Calculated properties

At the DFT (r2SCAN) level, LaYP2 (P4/mmm) shows a density of electronic states g(E) within roughly 0.2 eV on either side of the Fermi level of 0.053 states/eV per atom.
According to optB88-vdW, SrPdZn4 (P-6m2) has a density of electronic states g(E) within roughly 0.2 eV on either side of the Fermi level of 0.518 states/eV per atom.
At the rev-vdW-DF2 level, Sr2AgZn (Amm2) shows a minimum optical phonon frequency ω_min at the Γ point (imaginary modes negative) of 79.92 cm-1.
According to DFT-PBEsol, SrGaP (P3m1) has a minimum optical phonon frequency ω_min at the Γ point (imaginary modes negative) of 127.5 cm-1.
According to DFT-PBEsol, YCo2P2 (I4/mmm) (remark: without LO-TO splitting) has a highest Γ-point phonon frequency of 397 cm-1.
At the DFT (r2SCAN) level, rhombohedral GeTe (shear strain of +1.8% between the [11-20] and [1-100] directions) shows a minimum optical phonon frequency ω_min at the Γ point (imaginary modes negative) of 103.2 cm-1, an isotropic average of the lattice thermal conductivity tensor at 300 K of 3.349 W m⁻¹ K⁻¹, a κ_ph(300 K) perpendicular to the c axis of 4.128 W m⁻¹ K⁻¹, a lattice contribution to the c-axis thermal conductivity at 300 K of 1.792 W m⁻¹ K⁻¹ and an isotopically pure lattice thermal conductivity κ_pure at 300 K, averaged over x, y and z of 3.444 W m⁻¹ K⁻¹. Experiment gives GeTe (rhombohedral, R3m) a thermal conductivity of 8 W/(m K) (300 K, total, p-type with high carrier concentration). Experiment gives unstrained GeTe (R3m) a thermal conductivity of 2.04 W/(m K) (lattice part) and a thermal conductivity of 7 W/(m K) (300 K).
At the MS-PBEl level, MgLa2SiO6 (I4/m) shows a formation energy from the elements of -3.14 eV per atom.
At the DFT (r2SCAN) level, ordered Mg0.25Hg0.125Zn0.625S (P3m1) shows an average volume per atom of 21.1 Å³/atom.
According to r2SCAN+D3(BJ), RbLaO2 (R-3m) (in the unit cell of KLaO2) has a hole effective mass (harmonic mean over directions) of 1.119 m0.
According to r2SCAN+rVV10, ScRuNiIn (F-43m) has an average volume per atom of 15.7 Å³/atom.
According to OFR2, La2PtPd (Fm-3m) has an average volume per atom of 23.7 Å³/atom.
At the DFT-PBEsol level, HfMo3Ga2C2 (P3m1) shows a ρ(300 K) of 38.4 micro-ohm cm.
According to DFT-PBEsol, Cd3N2 (C2/m) has a density of electronic states g(E) within roughly 0.4 eV on either side of the Fermi level of 0.089 states/eV per atom.
According to DFT (r2SCAN), cubic perovskite CaSnO3 (Pm-3m) has a minimum optical phonon frequency ω_min at the Γ point (imaginary modes negative) of -127.3 cm-1, a relative permittivity ε_r (electronic contribution, averaged over directions) of 3.786, a polarization-averaged long-wavelength refractive index of 1.946 and an extraordinary minus ordinary refractive index of 0.000.
At the DFT (r2SCAN) level, Ba6Sn2PbGe3 (C2) shows a formation energy from the elements of -0.75 eV per atom.
According to DFT-PBEsol, TaAu3 (P-6m2) has a density of electronic states g(E) within roughly 0.2 eV on either side of the Fermi level of 0.444 states/eV per atom, an average Fermi velocity of 6.136 10⁵ m/s, a direction-averaged Drude plasma frequency of 5.653 eV, an ω_p (basal plane) of 6.071 eV, a ħω_p,c of 4.707 eV and a directionally averaged resistivity–mean free path product of 11.26 10⁻¹⁶ Ω m².
At the DFT (LDA) level, LiAgGa2Se4 (I-42m) shows an average volume per atom of 22.5 Å³/atom.
At the r2SCAN+rVV10 level, h-BN (P63/mmc) (P = 8 GPa) (remark: without LO-TO splitting) shows a highest Γ-point phonon frequency of 1395 cm-1. Experiment gives BN (hexagonal, AA' stacking, P63/mmc) at ambient pressure a highest zone-centre phonon of 1367 cm⁻¹ (infrared spectroscopy).
At the DFT-PBEsol level, La2LuAlO6 (P21/c) (remark: without LO-TO splitting) shows a highest Γ-point phonon frequency of 676 cm-1.
At the DFT-PBEsol level, Sr2Ru2NiIrAs4 (C222) (biaxially strained by -1.2% in the (010) plane) (remark: without LO-TO splitting) shows a highest Γ-point phonon frequency of 286 cm-1.
According to HISS+SOC, PtAgCu (I4mm) (remark: doubtful) has an average Fermi velocity of 11.17 10⁵ m/s.
According to DFT-PBEsol, Ti2V3C4 (C2/m) (at 4 GPa) has a density of electronic states g(E) within roughly 0.2 eV on either side of the Fermi level of 0.410 states/eV per atom.
According to DFT-PBEsol, MgCuPd2 (P4/mmm) (on the lattice of MgPtPd2) (remark: without LO-TO splitting) has a highest Γ-point phonon frequency of 259 cm-1.
At the EV93 level, MgAg2SiTe4 (I-4) (remark: doubtful) shows a relative permittivity ε_r (electronic contribution, averaged over directions) of 8.003 and a polarization-averaged long-wavelength refractive index of 2.829.